formula & space group & theory & result & experiment \\
\hline
Zn$_{2}$TiO$_{4}$ & No. 5 & DFT (r2SCAN) & density of states effective mass for electrons 1.8 m_e; N$_{c}$ at 300 K 5.9e+19 per cm³; energy difference between the first and second conduction bands 0.19 eV; effective mass (holes) 5.2 m_e; m$_{h}$* (DOS) 4.4 m_e; effective DOS N$_{v}$ (T = 300 K) 2.3e+20 per cm³ & - \\
Zr3Ga7 & C2/m & DFT (r2SCAN) & stiffness coefficient c$_{44}$ 80.2 GPa; stiffness coefficient c$_{55}$ 65.8 GPa; stiffness coefficient c$_{66}$ 62.5 GPa; stiffness coefficient c$_{15}$ 5.3 GPa; stiffness coefficient c$_{25}$ 2.3 GPa; stiffness coefficient c$_{35}$ -10.2 GPa & - \\
K$_{3}$Ca$_{2}$PdO$_{6}$ & No. 12 & hybrid DFT (HSE06) & size of the largest magnetic moment inside any palladium atomic sphere 0.40 μB; size of the largest magnetic moment inside any oxygen atomic sphere 0.12 μB & - \\
La$_{6}$RhAu$_{2}$ & No. 14 & DFT (r2SCAN) & Au 5d orbital occupancy per atom 9.5; E$_{F}$-referenced center of mass of the occupied Au 5d partial DOS -5.09 eV & - \\
Pb4TeSe3 & Cmmm & r²SCAN+rVV10 & calculated minimum direct band gap 0.43 eV; calculated E$_{g}$ (with SOC) 0.00 eV & - \\
Am$_{2}$(CO$_{3}$)$_{2}$(C$_{2}$O$_{4}$)·2H$_{2}$O & No. 38 & DFT (r2SCAN) & hull distance 0.0 meV per atom; cohesive energy (E$_{coh}$) 5.33 eV per atom; crystallographic density D$_{x}$ 3.99 g/cm^3; formation energy E$_{f}$ calculated with spin–orbit coupling (SOC) -1.773 eV per atom & - \\
MgScHfS$_{4}$ & No. 74 & DFT (r2SCAN) & E$_{f}$ -1.86 eV per atom & - \\
Sc$_{3}$Pd$_{4}$In$_{2}$ & No. 164 & DFT (r2SCAN) & volume-normalized absorption cross section of a small nanosphere in water (400–700 nm) 20 μm²/μm³; volume-normalized absorption cross section of a small nanosphere in water (700–1350 nm) 6.4 μm²/μm³ & - \\
ScZrFeCo & P4mm & DFT (r2SCAN) & volume-normalized absorption cross section of a small nanosphere in water (400–700 nm) 12 μm²/μm³; volume-normalized absorption cross section of a small nanosphere in water (700–1350 nm) 4.2 μm²/μm³ & - \\
Hf$_{4}$Ru$_{5}$Ga & No. 123 & DFT (r2SCAN) & spectral reflectance R(λ) at 450 nm 47 %; spectral reflectance R(λ) at 550 nm 48 %; spectral reflectance R(λ) at 633 nm 50 %; spectral reflectance R(λ) at 650 nm 52 % & - \\
NaMnO$_{4}$ & No. 14 & DFT (r2SCAN) & m$_{e}$* at 14° from the (100) plane normal 4.4 m_e; m$_{e}$* (14° from [001]) 5.2 m_e; electron effective mass m$_{e}$* along the b direction 8.2 m_e & - \\
Cs$_{2}$PuO$_{2}$Br$_{4}$ & No. 14 & r²SCAN+rVV10 & E$_{f}$ -2.09 eV per atom & - \\
Ba$_{2}$MgZnBi$_{4}$ & No. 119 & r²SCAN+rVV10 & bandwidth of hyperbolic dispersion 1.15 eV; avg. Im ε$_{inter}$ for λ from 800 to 2500 nm 4.5 & - \\
Ti$_{3}$Fe$_{2}$Sn$_{3}$ & No. 189 & DFT (r2SCAN) & Ti–Fe nearest-neighbor distance 2.67 angstrom; Fe–Sn nearest-neighbor distance 2.68 angstrom & - \\
C$_{13}$H$_{22}$O & No. 4 & r²SCAN+rVV10 shifted to the HSE06 gap & optical absorption edge at 1 μm⁻¹ (direct transitions only) 6.79 eV; calculated absorption onset relative to the band gap 1.44 eV; optical absorption edge at 10 μm⁻¹ (direct transitions only) 7.30 eV; α$_{direct}$ at λ = 589 nm 0.00 per μm; photovoltaic efficiency limit of a 0.5 μm film from direct optical transitions 0.0 % & - \\
Ti$_{2}$At$_{3}$Cl$_{3}$ & No. 189 & r²SCAN+rVV10 & average Bader volume of Ti 10.4 Å^3; average Bader volume of At 48.2 Å^3; average Bader volume of Cl 32.0 Å^3 & - \\
K2ZrI2Br4 & C2/m & hybrid DFT (HSE06) & calculated E$_{gap}$ 3.34 eV & - \\
KAg$_{2}$FeV$_{2}$O$_{8}$ & No. 147 & hybrid DFT (HSE06) & size of the largest magnetic moment inside any iron atomic sphere 4.08 μB & ordered moment 3 μB (for Fe, 1.5 K, neutron powder diffraction) \\
Ag3SbSe2S2 & C2 & r²SCAN+rVV10 & band gap pressure coefficient 54.3 meV/GPa; calculated V(dE_g/dV) -2.01 eV; calculated direct band gap deformation potential ∂E$_{g}$,dir/∂ln V -2.01 eV; bulk modulus 37.0 GPa & - \\
CaHfBi & No. 129 & r²SCAN+rVV10 & G-modulus 37.4 GPa; E-modulus 93.8 GPa; Poisson ratio 0.25; crystallographic density D$_{x}$ 8.78 g/cm^3; bulk modulus 62.5 GPa; universal anisotropy index (5G_V/G$_{R}$ + K$_{V}$/K$_{R}$ − 6) 0.60 & - \\
AgZn$_{6}$Ga & No. 148 & DFT (r2SCAN) & first-neighbor distance r(Zn–Zn) 2.55 angstrom; Zn–Ga nearest-neighbor distance 2.69 angstrom; Ag–Zn nearest-neighbor distance 2.72 angstrom & - \\
Ba$_{2}$Tb$_{2}$Co$_{4}$O$_{11}$ & No. 3 & r²SCAN+U & unscreened plasma energy of the conduction electrons 1.89 eV; lowest of the three principal unscreened plasma energies 0.23 eV; lowest-energy plasmon 21.95 eV; percentage of solar radiation absorbed by an opaque slab 75 %; visible light transmittance of a 10 nm film 65 %; bandwidth of hyperbolic dispersion 0.49 eV & - \\
Y$_{3}$IrAl$_{3}$SnSi & No. 174 & DFT (r2SCAN) & bulk modulus K 97 GPa & - \\
La$_{6}$TeSe$_{3}$S$_{2}$ & No. 12 & r²SCAN+rVV10 & atomic volume 28.1 Å³ per atom & - \\
pseudo-hollandite RbCr$_{5}$Se$_{8}$ & - & DFT (r2SCAN) & G-modulus 31.4 GPa; E-modulus 78.3 GPa; Poisson ratio 0.25; crystallographic density D$_{x}$ 5.25 g/cm^3; bulk modulus 50.3 GPa; universal anisotropy index (5G_V/G$_{R}$ + K$_{V}$/K$_{R}$ − 6) 0.41 & - \\
C$_{8}$H$_{6}$ClI & No. 1 & r²SCAN+rVV10 shifted to the HSE06 gap & zero-frequency electronic refractive index 1.93; high-frequency dielectric constant 3.73; n at 589 nm 2.02; birefringence Δn at long wavelengths 0.305; birefringence (λ = 589 nm) 0.387; Abbe's number 13 & - \\
CuH$_{2}$P$_{2}$O$_{7}$ & No. 15 & r²SCAN+rVV10 & energy offset ΔE to the next same-spin valence band 0.03 eV & - \\
Pb$_{6}$Se$_{5}$S & No. 12 & r²SCAN+rVV10 shifted to the HSE06 gap & calculated absorption onset relative to the band gap 0.21 eV; optical absorption edge at 10 μm⁻¹ (direct transitions only) 1.79 eV; α$_{direct}$ at λ = 589 nm 20 per μm; photovoltaic efficiency limit of a 0.5 μm film from direct optical transitions 21.1 % & - \\
MnRhPtGa & No. 47 & DFT (r2SCAN) & volume-normalized absorption cross section of a small nanosphere in water (400–700 nm) 14 μm²/μm³; volume-normalized absorption cross section of a small nanosphere in water (700–1350 nm) 5.2 μm²/μm³ & - \\
C$_{13}$H$_{17}$BO$_{3}$ & No. 2 & hybrid DFT (HSE06) & calculated minimum direct band gap 4.22 eV; calculated E$_{g}$ (with SOC) 4.21 eV & - \\
Pd$_{3}$Ag$_{2}$Au$_{6}$ & No. 12 & DFT (r2SCAN) & G-modulus 38.8 GPa; E-modulus 107 GPa; Poisson ratio 0.38; crystallographic density D$_{x}$ 15.5 g/cm^3; bulk modulus 153 GPa; universal anisotropy index (5G_V/G$_{R}$ + K$_{V}$/K$_{R}$ − 6) 0.92 & - \\
Sc$_{5}$Co$_{2}$As & No. 140 & DFT (r2SCAN) & average Bader volume of Sc 13.4 Å^3; average Bader volume of Co 25.1 Å^3; average Bader volume of As 32.9 Å^3 & - \\